First-principles data

NiCu11Al8 (space group R-3m) by r2SCAN -> volume 12.5 Å³ per atom
NiO$_{3}$Si (space group #148), temperature: 300, mass of: Si, mass: 178.5 by Boltzmann equation in r2SCAN+U, with Si's mass set to 178.5 (remark: without scattering by spins) -> lattice thermal conductivity along b at 300 K by the Boltzmann equation in r2SCAN+U, with one element's mass changed 21.67 W/(m K), lattice thermal conductivity along c at 300 K by the Boltzmann equation in r2SCAN+U, with one element's mass changed 16.32 W/(m K)
Mg$_{3}$N$_{16}$Zr$_{12}$ (space group #229) by r2SCAN -> least plasma energy over polarisations 5.03 eV, ratio of the second-greatest to the greatest of the three principal plasma energies 1, share of sunlight that a flat surface absorbs 44 %, transmittance of daylight through a film 10 nm thick 80 %, plasmonic quality −ε1/ε2 at 633 nm 0.00, reflectance at 633 nm 8 %
C$_{2}$NbTa (space group #123) by r2SCAN -> density 11.06 g/cm³, energy above competing phases 23 meV/atom, cohesive energy 8.07 eV/atom, states at Fermi level 0.33 per eV per atom
Ca$_{2}$F$_{2}$NbO$_{4}$Ta (space group #28), temperature: 300 by HSE06 -> lattice thermal conductivity in its best direction at 300 K by the Boltzmann equation in HSE06 15.13 W/(m K), mean lattice thermal conductivity with one isotope of each element at 300 K by the Boltzmann equation in HSE06 10.77 W/(m K), share of the heat-carrying phonons' scattering that is by four-phonon collisions at 300 K by the Boltzmann equation in HSE06 8.5 %, free path beyond which half of the heat is carried at 300 K by the Boltzmann equation in HSE06 28.0 nm, lattice thermal conductivity along a at 300 K by the Boltzmann equation in HSE06 13.81 W/(m K), lattice thermal conductivity along b at 300 K by the Boltzmann equation in HSE06 2.64 W/(m K)
Mo$_{3}$Ta(121) surface (space group #71) by r2SCAN -> work function 3.90 eV
AlAs$_{2}$GeLiSi$_{6}$ (space group #156), temperature: 300 by HSE06 -> lattice thermal conductivity along c at 300 K by the Boltzmann equation in HSE06 3.14 W/(m K)
BaS$_{6}$Sn$_{5}$ (space group #4) by r2SCAN+rVV10 -> shear modulus 21 GPa, Young's modulus 53 GPa
Ag$_{2}$In$_{2}$SeTe$_{3}$ (space group #5), temperature: 900, bands: hse06, carriers: holes, doping: 19 by phonons at Γ and the response to a field (r2SCAN) -> static permittivity, as AMSET was given it 12.3, polar phonon's effective energy 20 meV
S$_{2}$SeSn$_{3}$ (space group #62), temperature: 300 by r2SCAN+rVV10 -> lattice thermal conductivity in its best direction at 300 K by the Boltzmann equation in r2SCAN 3.10 W/(m K), mean lattice thermal conductivity with one isotope of each element at 300 K by the Boltzmann equation in r2SCAN 1.74 W/(m K), share of the heat-carrying phonons' scattering that is by four-phonon collisions at 300 K by the Boltzmann equation in r2SCAN 10.7 %, free path beyond which half of the heat is carried at 300 K by the Boltzmann equation in r2SCAN 16.4 nm, lattice thermal conductivity along a at 300 K by the Boltzmann equation in r2SCAN 0.91 W/(m K), lattice thermal conductivity along b at 300 K by the Boltzmann equation in r2SCAN 3.10 W/(m K)
LiNiGa (space group P-3m1), (0001) surface, no spin by r2SCAN -> work function 3.30 eV
HgSe$_{3}$Sn$_{2}$ (space group #160) by HSEsol -> volume 27.5 Å³ per atom
Ca$_{3}$InO(100) surface (space group #221) by r2SCAN -> surface energy 0.79 J/m²
CdCu$_{2}$GeSTe$_{3}$ (space group #8) by r2SCAN+rVV10 -> lattice thermal conductivity in its best direction at 300 K by the Boltzmann equation in r2SCAN 4.30 W/(m K)
CaO$_{2}$ (space group #15) by HSE06, on the structure from r2SCAN -> electronic permittivity in HSE06 3.03
InTl$_{2}$ (space group #194) by r2SCAN, intrinsic part, bands filled at 300 K (remark: two meshes differ by 12) -> spin Hall conductivity in r2SCAN with the spin along its own flow 8 ħ/e S/cm
Bi$_{2}$Nb$_{3}$S$_{12}$Ta$_{3}$ (space group #189), temperature: 300 by Boltzmann equation in r2SCAN -> mean width of the phonons, as a share of their frequency, in r2SCAN at 300 K 0.6 %, share of the lattice thermal conductivity that is tunnelling between modes at 300 K by the Boltzmann equation in r2SCAN 2.36 %
Cu$_{2}$MgSn(20$\bar{2}$3) surface (space group #194) by r2SCAN -> surface energy 0.83 J/m²
AlAsC$_{6}$ (space group #186) by r2SCAN -> bulk modulus 33 GPa
BiIn$_{2}$Te (space group #166) by r2SCAN -> calculated band gap 0.00 eV
Cu2Hg2AsI3 (space group P-4m2) by HSE06 -> calculated band gap 0.90 eV
BaO$_{3}$Sn (space group #221), temperature: 300 by Boltzmann equation in PET-MAD, on a structure that the potential relaxed and DFT didn't -> share of the lattice thermal conductivity that is tunnelling between modes at 300 K by the Boltzmann equation in a learned potential 3.19 %, share of the heat-carrying phonons' scattering that is by four-phonon collisions at 300 K by the Boltzmann equation in a learned potential 9.9 %, free path beyond which half of the heat is carried at 300 K by the Boltzmann equation in a learned potential 12.5 nm, lattice thermal conductivity along a at 300 K by the Boltzmann equation in a learned potential 8.98 W/(m K), lattice thermal conductivity along b at 300 K by the Boltzmann equation in a learned potential 8.98 W/(m K), lattice thermal conductivity along c at 300 K by the Boltzmann equation in a learned potential 8.98 W/(m K) [lab value: thermal conductivity 13.2 W/(m K) (single crystal, 300 K, 3-omega)]
CuFeLiS$_{4}$Sn (space group #7) by r2SCAN -> density 3.76 g/cm³, energy above competing phases 31 meV/atom, cohesive energy 3.85 eV/atom
Ru$_{3}$Sc$_{4}$Sn (space group #229) by PBEsol -> volume 17.1 Å³ per atom